Task: estimate the HSE06 result for TaIrAl (10-10) [#189] (6.4 Å film) (remark: doubtful: it includes the strain energy of another functional's geometry).
Answer: surface energy 2.82 J m⁻²

Task: estimate the HSE06 result for ordered Sn0.4Ge0.6Te (010) [#8] (6.4 Å film).
Answer: computed direct band gap 0.666 eV

Task: estimate the r2SCAN result for NbAu2 [#139].
Answer: formation energy per atom -0.16 eV atom⁻¹

Task: estimate the r2SCAN result for a neutral copper antisite on the aluminum site in Rh2CuAl [#123] (32-atom cell).
Answer: N(E) within ~0.4 eV of EF 0.867 states/eV per atom

Q: What does HSE06 give for a substitutional manganese impurity at the copper site (site 1 of 2) in ordered CuIn0.5Al0.5S1.5Se0.5 [#1] (1 in 8) (remark: doubtful: it includes the strain energy of another functional's geometry)?
A: The substitution energy E_sub is 0.44 eV.

Q: What does PBEsol give for Hf3ZrMo4Si4 [Pm]?
A: The mean atomic volume is 16.3 Å³ per atom.

Q: What does r²SCAN+D3(BJ)-ATM give for Rb2PdH4 [#136]?
A: The computed widest gap in the density of states around EF is 3.303 eV and the computed gap between the highest occupied and lowest unoccupied levels is 3.303 eV.

Q: What does HSE06 give for ordered Sn0.25Si0.75O2 [#143]?
A: The computed band gap is 5.49 eV.

Task: estimate the r2SCAN result for Pd4Au5 [I4/mmm].
Answer: N(E) within ~0.2 eV of EF 0.466 states/eV per atom

Q: What does r2SCAN give for V3SiC [Cmcm]?
A: The unit-cell parameter a is 3.043 Å, the length of lattice vector b is 9.701 Å and the c is 7.761 Å.

Task: estimate the LDA result for MnZrS3 (001) [#11] (14.4 Å film).
Answer: N(E) within ~0.2 eV of EF 0.226 states/eV per atom, spin polarization near EF 25.34 % and maximum local spin moment 4.191 Bohr magnetons

Q: What does HSE06 give for Ba4PdCuZn2 (11-20) [#187] (4.5 Å film) (remark: doubtful: it includes the strain energy of another functional's geometry)?
A: The surface energy is 0.42 J m⁻².

Q: What does PBEsol give for a neutral hydrogen interstitial defect in RbMgIrCl6 [#149] (27-atom cell) (remark: doubtful: the result may have an error that comes from the set-up or the analysis)?
A: The maximum local spin moment is 0.247 Bohr magnetons.

Task: estimate the PBEsol result for MgIr2O6 (001) [#136] (9.3 Å film).
Answer: N(E) within ~0.2 eV of EF 0.683 states/eV per atom

Q: What does r²SCAN+SOC give for Sr2Ir2Sn (100) [#15] (9.9 Å film) (remark: doubtful: it includes the strain energy of another functional's geometry)?
A: The surface energy is 1.35 J m⁻².

Task: estimate the HSE06 result for Nb2Ru3In (110) [#123] (6.7 Å film).
Answer: work function 4.66 eV

Q: What does HSE06 give for Pd2In (110) [#12] (14.7 Å film) (remark: doubtful: it includes the strain energy of another functional's geometry)?
A: The surface energy is 1.43 J m⁻².

Q: What does r2SCAN give for LaRhNiSnSb [#129] (remark: doubtful)?
A: The N(E) within ~0.2 eV of EF is 0.622 states/eV per atom.

Q: What does HSE06 give for the (11-20) surface of Hf3N4 [R-3m] (5.1 Å film)?
A: The computed direct band gap is 1.427 eV.
Experimentally, bulk Hf3N4 (I-43d) has a band gap of 2.05 eV (soft X-ray absorption and emission spectroscopy).

Task: estimate the PBEsol result for YTlGeBr6 [#149] (remark: without LO-TO splitting).
Answer: highest-frequency Γ mode without LO–TO splitting 199 cm-1

Task: estimate the PBEsol+D3 result for Ga substituting for Zn (site 2 of 2) in MgCdZnO3 [P2/m] (12.5% Ga).
Answer: computed widest gap in the density of states around EF 0.463 eV and computed gap between the highest occupied and lowest unoccupied levels 0.000 eV

Task: estimate the HSE06 result for the (100) surface of YbCuAs2 [P4/nmm] (7.8 Å film).
Answer: computed band gap 0.00 eV

Task: estimate the PBEsol result for TiNbC2 [#123].
Answer: mean atomic volume 10.5 Å³ per atom

Q: What does r²SCAN+rVV10 give for Ni substituting for Rh in Rh2Pd [I4/mmm] (1 in 18) (remark: doubtful: the cells may be in different spin or electronic states, so their differences needn't come from the stated change)?
A: The N(E) within ~0.4 eV of EF is 1.368 states/eV per atom.